First-principles data

Crystal & Symmetry & Functional & Remark & Result & measured \\
\hline
Cu2MoTe4 & I-42m & r²SCAN+rVV10 & - & ∂E_g/∂p -94.1 meV/GPa; calculated band gap volume deformation potential 2.38 eV; calculated direct band gap deformation potential ∂E_g,dir/∂ln V 2.34 eV; bulk modulus −V(∂P/∂V) 25.3 GPa & - \\
BiGeO6Sb & P312 & DFT (r2SCAN) & - & ∂E_g/∂p 14.0 meV/GPa; calculated band gap volume deformation potential -2.13 eV; calculated direct band gap deformation potential ∂E_g,dir/∂ln V -2.14 eV; bulk modulus −V(∂P/∂V) 153 GPa & - \\
AuBiS2 & Cm & r²SCAN+rVV10 & - & ∂E_g/∂p -97.0 meV/GPa; calculated band gap volume deformation potential 2.50 eV; calculated direct band gap deformation potential ∂E_g,dir/∂ln V 2.65 eV; bulk modulus −V(∂P/∂V) 25.7 GPa & - \\
AsSbSr2Zn & Cmc21 & r²SCAN+rVV10 & - & ∂E_g/∂p -20.9 meV/GPa; calculated band gap volume deformation potential 0.81 eV; calculated direct band gap deformation potential ∂E_g,dir/∂ln V 0.62 eV; bulk modulus −V(∂P/∂V) 38.9 GPa & - \\
CoRhF6 & C2 & r²SCAN+U & - & ∂E_g/∂p -29.2 meV/GPa; calculated band gap volume deformation potential 1.99 eV; calculated direct band gap deformation potential ∂E_g,dir/∂ln V 1.27 eV; fractional change in magnetic moment per fractional change in volume 0.01; bulk modulus −V(∂P/∂V) 68.3 GPa & - \\
PbFCl-type strontium chlorofluoride & - & DFT (r2SCAN) & - & ∂E_g/∂p -26.4 meV/GPa; calculated band gap volume deformation potential 1.43 eV; calculated direct band gap deformation potential ∂E_g,dir/∂ln V 1.43 eV; bulk modulus −V(∂P/∂V) 54.2 GPa & bulk modulus = 53.7 GPa \\
Sr2Sn(Se4)(OH)6·6H2O & P-1 & r²SCAN+rVV10 & - & ∂E_g/∂p -32.6 meV/GPa; calculated band gap volume deformation potential 1.10 eV; calculated direct band gap deformation potential ∂E_g,dir/∂ln V 1.32 eV; bulk modulus −V(∂P/∂V) 33.9 GPa & - \\
Ag2Cr2SiS6 & C2/m & DFT (r2SCAN) & - & ∂E_g/∂p -124 meV/GPa; calculated band gap volume deformation potential 3.63 eV; calculated direct band gap deformation potential ∂E_g,dir/∂ln V 4.02 eV; fractional change in magnetic moment per fractional change in volume 0.10; bulk modulus −V(∂P/∂V) 29.3 GPa & - \\
sanguite (KCuCl3) & P21/c & DFT (r2SCAN) & - & ∂E_g/∂p -17.6 meV/GPa; calculated band gap volume deformation potential 0.29 eV; calculated direct band gap deformation potential ∂E_g,dir/∂ln V 0.27 eV; fractional change in magnetic moment per fractional change in volume 0.04; bulk modulus −V(∂P/∂V) 16.4 GPa & - \\
Ga5La3O14Pd & P321 & DFT (r2SCAN) & - & ∂E_g/∂p 9.0 meV/GPa; calculated band gap volume deformation potential -1.27 eV; calculated direct band gap deformation potential ∂E_g,dir/∂ln V -2.11 eV; bulk modulus −V(∂P/∂V) 142 GPa & - \\
Cs5P3Si & Pnma & r²SCAN+rVV10 & - & ∂E_g/∂p 20.3 meV/GPa; calculated band gap volume deformation potential -0.38 eV; calculated direct band gap deformation potential ∂E_g,dir/∂ln V -0.75 eV; bulk modulus −V(∂P/∂V) 18.6 GPa & - \\
Cr3CuO16P4 & Pm & r²SCAN+U & - & ∂E_g/∂p -18.9 meV/GPa; calculated band gap volume deformation potential 1.58 eV; calculated direct band gap deformation potential ∂E_g,dir/∂ln V 1.58 eV; fractional change in magnetic moment per fractional change in volume -0.05; bulk modulus −V(∂P/∂V) 83.9 GPa & - \\
BiCa3N & P63/mmc & r²SCAN+rVV10 & - & ∂E_g/∂p 45.6 meV/GPa; calculated band gap volume deformation potential -1.89 eV; calculated direct band gap deformation potential ∂E_g,dir/∂ln V -1.89 eV; bulk modulus −V(∂P/∂V) 41.5 GPa & - \\
F6KLiRu & P312 & DFT (r2SCAN) & - & ∂E_g/∂p -8.4 meV/GPa; calculated band gap volume deformation potential 0.25 eV; calculated direct band gap deformation potential ∂E_g,dir/∂ln V 0.25 eV; fractional change in magnetic moment per fractional change in volume 0.01; bulk modulus −V(∂P/∂V) 30.0 GPa & - \\
F8SnZn3 & Cm & DFT (r2SCAN) & - & ∂E_g/∂p -5.6 meV/GPa; calculated band gap volume deformation potential 0.13 eV; calculated direct band gap deformation potential ∂E_g,dir/∂ln V 0.00 eV; bulk modulus −V(∂P/∂V) 23.6 GPa & - \\
C12H34Cl2N4O2P2Pt & P-1 & r²SCAN+rVV10 & - & ∂E_g/∂p -150 meV/GPa; calculated band gap volume deformation potential 1.82 eV; calculated direct band gap deformation potential ∂E_g,dir/∂ln V 1.70 eV; bulk modulus −V(∂P/∂V) 12.1 GPa & - \\
F6K4Pb & R-3c & DFT (r2SCAN) & - & ∂E_g/∂p 62.2 meV/GPa; calculated band gap volume deformation potential -1.57 eV; calculated direct band gap deformation potential ∂E_g,dir/∂ln V -1.43 eV; bulk modulus −V(∂P/∂V) 25.3 GPa & - \\
InOF & Fddd & DFT (r2SCAN) & - & ∂E_g/∂p 42.5 meV/GPa; calculated band gap volume deformation potential -6.73 eV; calculated direct band gap deformation potential ∂E_g,dir/∂ln V -6.73 eV; bulk modulus −V(∂P/∂V) 158 GPa & - \\
Na4SiO4 (tetrasodium orthosilicate) & P-1 & DFT (r2SCAN) & - & ∂E_g/∂p 69.5 meV/GPa; calculated band gap volume deformation potential -4.48 eV; calculated direct band gap deformation potential ∂E_g,dir/∂ln V -4.56 eV; bulk modulus −V(∂P/∂V) 64.4 GPa & - \\
F5PtZn & C2/c & DFT (r2SCAN) & - & ∂E_g/∂p -27.1 meV/GPa; calculated band gap volume deformation potential 0.51 eV; calculated direct band gap deformation potential ∂E_g,dir/∂ln V 0.55 eV; fractional change in magnetic moment per fractional change in volume 0.37; bulk modulus −V(∂P/∂V) 19.0 GPa & - \\
ScInO3 & Pnma & DFT (r2SCAN) & - & ∂E_g/∂p 42.9 meV/GPa; calculated band gap volume deformation potential -6.82 eV; calculated direct band gap deformation potential ∂E_g,dir/∂ln V -6.82 eV; bulk modulus −V(∂P/∂V) 159 GPa & - \\
β-BaCu4S3 & - & DFT (r2SCAN) & - & ∂E_g/∂p -36.6 meV/GPa; calculated band gap volume deformation potential 2.48 eV; calculated direct band gap deformation potential ∂E_g,dir/∂ln V 1.28 eV; bulk modulus −V(∂P/∂V) 67.7 GPa & - \\
AlAs8In7 & F-43m & r²SCAN+rVV10 & - & ∂E_g/∂p 92.1 meV/GPa; calculated band gap volume deformation potential -5.72 eV; bulk modulus −V(∂P/∂V) 62.2 GPa & - \\
BaS5Sn2 & Pccn & r²SCAN+rVV10 & - & ∂E_g/∂p 7.5 meV/GPa; calculated band gap volume deformation potential -0.28 eV; calculated direct band gap deformation potential ∂E_g,dir/∂ln V -0.43 eV; bulk modulus −V(∂P/∂V) 37.6 GPa & - \\
In4GeSb2Te & I-42m & r²SCAN+rVV10 & - & ∂E_g/∂p 116 meV/GPa; calculated band gap volume deformation potential -5.26 eV; calculated direct band gap deformation potential ∂E_g,dir/∂ln V -5.26 eV; bulk modulus −V(∂P/∂V) 45.3 GPa & - \\
CuDy3S7Si & P63 & DFT (r2SCAN) & 4f levels left out & ∂E_g/∂p -29.3 meV/GPa; calculated band gap volume deformation potential 2.20 eV; calculated direct band gap deformation potential ∂E_g,dir/∂ln V 1.70 eV; bulk modulus −V(∂P/∂V) 75.1 GPa & - \\
C18H30Ag6N4O18S2 & P-1 & r²SCAN+rVV10 & - & ∂E_g/∂p -174 meV/GPa; calculated band gap volume deformation potential 3.92 eV; calculated direct band gap deformation potential ∂E_g,dir/∂ln V 3.55 eV; bulk modulus −V(∂P/∂V) 22.5 GPa & - \\
hexagonal gadolinia & - & DFT (r2SCAN) & - & ∂E_g/∂p 11.9 meV/GPa; calculated band gap volume deformation potential -1.67 eV; fractional change in magnetic moment per fractional change in volume 0.02; bulk modulus −V(∂P/∂V) 140 GPa & Gd2O3 (Ia-3): bulk modulus = 125 GPa (powder, equation of state) \\
BaLa4Ti4O15 & P3c1 & DFT (r2SCAN) & - & ∂E_g/∂p 0.8 meV/GPa; calculated band gap volume deformation potential -0.12 eV; calculated direct band gap deformation potential ∂E_g,dir/∂ln V -0.19 eV; bulk modulus −V(∂P/∂V) 149 GPa & - \\
KErS2 & R-3m & r²SCAN+rVV10 & 4f levels left out & ∂E_g/∂p -46.3 meV/GPa; calculated band gap volume deformation potential 2.38 eV; calculated direct band gap deformation potential ∂E_g,dir/∂ln V 2.34 eV; bulk modulus −V(∂P/∂V) 51.4 GPa & - \\
C10H20N2O6 & P21/c & r²SCAN+rVV10 & - & ∂E_g/∂p -68.1 meV/GPa; calculated band gap volume deformation potential 0.84 eV; calculated direct band gap deformation potential ∂E_g,dir/∂ln V 0.80 eV; bulk modulus −V(∂P/∂V) 12.4 GPa & - \\
F17Mn12O7 & P1 & r²SCAN+U & - & ∂E_g/∂p 14.4 meV/GPa; calculated band gap volume deformation potential -1.44 eV; calculated direct band gap deformation potential ∂E_g,dir/∂ln V -1.34 eV; fractional change in magnetic moment per fractional change in volume 0.12; bulk modulus −V(∂P/∂V) 100 GPa & - \\